First-principles data

According to r²SCAN+U, kagome-staircase Mn3V2O8 has a bulk modulus of 113 GPa. Experimentally, it has a bulk modulus of 116 GPa (high-pressure XRD to 12 GPa).